Simulation summary

beta-Ni₄Mo by DFT (PBE) => near-Fermi-level density of states (DOS, window half-width ≈ 0.2 eV) 1.063 states/eV per atom
NbZrSr₂O₆ (space group P4/mmm, No. 123) by DFT (PBE) => formation enthalpy -3.0 eV per atom
ordered HfGe₀.₅Si₀.₅O₄ (space group I4̄, No. 82) by DFT (PBEsol) => mean atomic volume 10 Å^3/atom
CuCNTe (space group R3m, No. 160) by PBE+D3 => conduction-band effective mass 0.73 m_e
GaB3P4 (space group Amm2), Ima2 order by HSE06@PBE => computed E_gap 0.9 eV
Ge2V2Te5 (space group P-3m1) by PET-OMat-S (machine-learned potential) (remark: doubtful: it includes the strain energy of another functional's geometry) => formation enthalpy -0.1 eV per atom
Tl₃SbO₃ (space group R3m, No. 160) by GW (G0W0 from PBE) => computed E_gap 1.8 eV
wurtzite HgS (space group P63mc) by rSCAN => computed E_gap 0.0 eV; vs measured: HgS (P3221): band gap = 2.0 eV